First-principles data

LaNiAs (P6̄m2); DFT (r2SCAN); V/N: 20.6 Å^3/atom
KSnF3 (R3c); DFT (r2SCAN); V/N: 19.7 Å^3/atom [experiment: KSnF3 (P-1): volume 19.00 Å³/atom (293 K, diffraction)]
H₃AsO₃ (R3̄); r²SCAN+rVV10; V/N: 10.2 Å^3/atom
MoSeS (Pm); DFT (r2SCAN); V/N: 20.4 Å^3/atom
NbO₂(ClO₂) (P2₁); r²SCAN+D4; V/N: 14.5 Å^3/atom
NiAs-type NiBi; DFT (r2SCAN); V/N: 19.2 Å^3/atom
BiSF (Pnma); r²SCAN+rVV10; V/N: 18.7 Å^3/atom
NaFe₂Al₆Si₃ (P6/mmm); DFT (r2SCAN); V/N: 16.0 Å^3/atom
CaB₂O₃F₂ (C2); DFT (r2SCAN); V/N: 9.5 Å^3/atom
Lu₂Sc₂NH₄ (P3̄m1); DFT (PBE); V/N: 12.4 Å^3/atom
Rb2Rh4P3 (I4/mmm); DFT (r2SCAN); V/N: 24.1 Å^3/atom
Rb₂Po₂O₅ (P2₁/c); DFT (r2SCAN); V/N: 19.1 Å^3/atom
ScP3O8F2 (P1); DFT (r2SCAN); V/N: 16.8 Å^3/atom
LiCa₂CuSb₄ (Pm); r²SCAN+rVV10; V/N: 24.3 Å^3/atom
Zr₂Ga (I4/mcm); DFT (r2SCAN); V/N: 20.3 Å^3/atom [experiment: volume 20.39 Å³/atom (diffraction)]
ScRu₂Sn (Fm3̄m); DFT (r2SCAN); V/N: 16.3 Å^3/atom